DFT results

Crystal  Space group  System  Functional  Remark  Result  expt.
tetragonal BaCrS2  P4/nmm, tetragonal  under biaxial strain of +1.5% in the (001) plane  HSE06 hybrid DFT  -  largest spin moment on one atom 3.558 μB  -
rhombohedral CsMoBr6  R-3m, rhombohedral  -  HSE06 hybrid DFT  -  largest spin moment on one atom 0.907 μB  -
hexagonal PuCl3  P6_3/m, hexagonal  -  HSE06 hybrid DFT  -  largest spin moment on one atom 4.976 μB  -
Ag2CrS2F  P-3m1  spins up-up-down-down  WC+U  -  largest spin moment on one atom 2.918 μB; energy relative to the parallel start 36.91 meV per Cr atom  -
VIn3O6  R3  spins alternating (10-11) planes  DFT (PBEsol)  -  largest spin moment on one atom 1.659 μB; energy relative to the ferromagnetic start 34.85 meV per V atom  -
half-Heusler ErNiBi  F-43m, cubic  -  HSE06 hybrid DFT  -  largest spin moment on one atom 3.021 μB  -
β-O  R-3m  -  DD-r2SCANH  -  largest spin moment on one atom 0.871 μB  -
VCl3  -  2D slab  LDA+U  -  largest spin moment on one atom 1.908 μB  -
rhombohedral FeCuBi2O6  R3, rhombohedral  -  WC  not the ground state  largest spin moment on one atom 2.087 μB  -
Mo2VSe2Te4  P3m1  -  rev-vdW-DF2  -  largest spin moment on one atom 0.857 μB  -
orthorhombic Ca2MnO3  Immm, orthorhombic  -  OFR2  -  largest spin moment on one atom 4.421 μB  -
trigonal Cr2Al  P-3m1, trigonal  uud spin arrangement  r2SCAN meta-GGA  -  largest spin moment on one atom 0.007 μB  Cr2Al (tetragonal MoSi2 type, I4/mmm): ordered moment = 1.06 μB (for Cr, 298 K, powder neutron diffraction)
CdCrRh4Ga2  P4/mmm  -  r2SCAN+rVV10  -  largest spin moment on one atom 2.842 μB  -
CoP2O6  P-31m  -  HSE06 hybrid DFT  not the ground state  largest spin moment on one atom 2.767 μB  -
monoclinic MgVF5  C2/c, monoclinic  -  HSE06 hybrid DFT  -  largest spin moment on one atom 1.862 μB  -
hexagonal VSe  P6_3/mmc, hexagonal  +0.8% [1-100] uniaxial strain  HSE06 hybrid DFT  not the ground state  largest spin moment on one atom 2.734 μB  -